{"compound": "SrZrPt2Ga2", "space_group": "#44", "system": "external pressure of 0.5 GPa", "method": "rev-vdW-DF2", "volume [Å³ per atom]": 20}
{"compound": "L12 Ni3Si", "system": "(111) plane strained biaxially by +2.4%", "method": "PBE", "remark": "without LO-TO splitting", "highest zone-center phonon [cm⁻¹]": 334}
{"compound": "Cu2FeSiTe4", "space_group": "#42", "system": "+1.6% biaxial strain in (001), no Poisson relaxation", "method": "PBE+U", "magnetic moment [μB per atom]": 0.0}
{"compound": "Ba2ZrTiO6", "space_group": "#123", "method": "PBE", "electron effective mass [electron masses]": 0.65}
{"compound": "matlockite-type PbFBr", "method": "WC", "remark": "doubtful: it relaxed to a cell whose proportions differ from the given one's by over 8%", "hole mass (harmonic mean over directions) [m_e]": 0.937}
{"compound": "Ga6PAs5", "space_group": "#156", "system": "(10-10) plane strained biaxially by -2.4%", "method": "GFN1-xTB (tight binding)", "energy relative to the unstrained cell [meV/atom]": 10.46, "mean in-plane stress, positive in tension [GPa]": -3.012}
{"compound": "WMoS3Se", "space_group": "P3m1", "system": "-1% biaxial strain in the (0001) plane", "method": "PBE+D3(BJ)", "strain normal to the (0001) plane [%]": 0.355}
{"compound": "B3 ZnO", "method": "PBEsol", "volume [Å³ per atom]": 12, "experiment": "ZnO (P63mc): volume 11.90 Å³/atom (293 K, diffraction)"}